Simulation summary

When CoO(OH) [Pnma] is calculated with the RPA on the volume (on r2SCAN's orbitals), the volume by the RPA is 7.43 Å³ per atom. In experiments on CoO(OH) (P63/mmc), the volume is 7.77 Å³/atom (diffraction).
When W₂MoN₆ [R32] is calculated with AFQMC on the volume (with the RPA's size correction), the bulk modulus by AFQMC is 353 GPa, the volume by AFQMC is 9.42 Å³ per atom and the correction by AFQMC to the volume is -0.8 %.
When Ta₃S₂ [I4/mmm] is calculated with r2SCAN, the magnetic moment is 0.00 μB/atom.
When ordered Ba₀.₅Ca₀.₅S [P4/n] is calculated with r2SCAN, the magnetic moment is 0.00 μB/atom.
When NaAgXeO₂ [P-1] is calculated with r2SCAN, the volume is 23.4 Å³/atom.
When SrAg₂SnO₄ [P-1] is calculated with r2SCAN, the magnetic moment is 0.00 μB/atom.
When the (10-14) surface of TiMoC2 [R-3m] is calculated with r2SCAN, the surface energy is 1.43 J/m2.
When Mo₃Al₄B₂ [Cmmm] is calculated with r2SCAN, the volume is 12.8 Å³/atom.
We ran r2SCAN+U+rVV10 on Bi₂Co₂O₅ [Pba2] and found that its largest atomic moment is 2.48 μB, its magnetisation is 0.00 T and its lead of parallel spins over the best other order is -36 meV per magnetic atom.
When Y₂S₃ [P-4m2] is calculated with r2SCAN+rVV10, the density is 4.10 g/cm³ and the cohesive energy is 5.97 eV/atom. Experimentally, Y2S3 (P21/m) has a cohesive energy of 5.91 eV per atom (heats of formation). Experimentally, Y2S3 (δ, P21/m) has a density of 3.87 g/cm³.
When CsBi11Fe12MoO38 [Imm2] is calculated with r2SCAN+rVV10, the formation energy is -1.48 eV/atom.
When CuHfO₃ [P6₃cm] is calculated with r2SCAN+U, the bulk modulus is 194 GPa.
We ran r2SCAN on BaZn3O4 [I4/mcm] and found that its magnetic moment is 0.00 μB/atom.
We ran r2SCAN on a Ba₃SiSe₅(101) slab [I4/mcm] and found that its surface energy is 0.45 J/m2.
We ran r2SCAN+U on Gd₂Ni₂O₅ [Pbam] and found that its density is 8.09 g/cm³.
When LiCuMgSiS4 [I-4] is calculated with r2SCAN, the formation energy is -1.09 eV/atom.